La12CrMo11N36 (No. 1) by hybrid DFT (HSE06) → computed E_g 2.8 eV
Nd4O5Se (No. 164) by hybrid DFT (HSE06) (remark: 4f levels left out) → computed E_g 3.2 eV
ordered Hf0.75Zr0.25O2 (No. 2) by hybrid DFT (HSE06) → computed E_g 5.5 eV
LiHgBO3 (P-6) by DD-RSH-CAM with spin-orbit coupling → computed E_g 3.9 eV
Li3Cu(SO4)2·2H2O (No. 1) by hybrid DFT (HSE06) → computed E_g 4.4 eV
Ti12Ta6B36H (No. 8), NM calculation by DFT (r2SCAN) → computed E_g 0.0 eV
HfV4O12 (R-3) by hybrid DFT (HSE06) → computed E_g 3.5 eV
CsAg (No. 221) by hybrid DFT (HSE06) → computed E_g 0.0 eV
Si35C37 (No. 115) by hybrid DFT (HSE06) → computed E_g 2.2 eV
Cs5Pd7Sc5Te19 (No. 156) by r²SCAN+rVV10 → computed E_g 0.0 eV
AuAl (No. 19) by DFT (r2SCAN) → computed E_g 0.0 eV [experimental value: AuAl (phase not stated): band gap = 0 eV (metallic, no gap)]
La2ZnP4 (No. 4) by hybrid DFT (HSE06) → computed E_g 0.6 eV
Ba3AlHO4 (No. 62) by hybrid DFT (HSE06) → computed E_g 5.3 eV
In2TeO6 (No. 150) by r²SCAN+rVV10 → computed E_g 2.1 eV
RaBa3SrO(O2)4 (No. 129) by hybrid DFT (HSE06) → computed E_g 3.8 eV
Ti3SbN (No. 221) by DFT (r2SCAN) → computed E_g 0.0 eV
MgCrPt2 (No. 123) by hybrid DFT (HSE06) → computed E_g 0.0 eV
MgSi4C4O (No. 164) by r²SCAN+rVV10 → computed E_g 2.5 eV
Ba40RuBi16O15 (I4mm) by hybrid DFT (HSE06) → computed E_g 0.7 eV
GdLu2Al5O12 (I-42d) by hybrid DFT (HSE06) → computed E_g 6.2 eV
ScGaS3 (No. 62) by hybrid DFT (HSE06) → computed E_g 3.0 eV
Ca3WO6 (R3) by hybrid DFT (HSE06) → computed E_g 5.1 eV [experimental value: Ca3WO6 (P21/c): band gap = 3.6 eV (powder, diffuse reflectance)]
defect chalcopyrite ZnGa2Se4 by hybrid DFT (HSE06) → computed E_g 2.6 eV [experimental value: band gap = 2.47 eV (powder, 295 K, diffuse reflectance)]
Li2BiTaO6 (R-3) by hybrid DFT (HSE06) → computed E_g 3.4 eV
apatite-type Sr5CuV3O13 (No. 176) by hybrid DFT (HSE06) → computed E_g 3.8 eV
Si4O7Te (No. 36) by hybrid DFT (HSE06) → computed E_g 4.5 eV
Co9Ga8Sb2 (No. 2) by DFT (r2SCAN) → computed E_g 0.0 eV
NaScTe2 (No. 166), start: r²SCAN by GW (G0W0 from r²SCAN) → computed E_g 2.0 eV [experimental value: band gap = 1.2 eV (powder, optical absorption)]
Na2HfGeO5 (No. 36) by hybrid DFT (HSE06) → computed E_g 5.1 eV
Al2CmN3 (No. 36) by hybrid DFT (HSE06) → computed E_g 2.4 eV
Ga2SiO4 (No. 33) by hybrid DFT (HSE06) → computed E_g 3.4 eV
Hg2AsCl (Pmma) by G0W0 with spin-orbit coupling → computed E_g 1.2 eV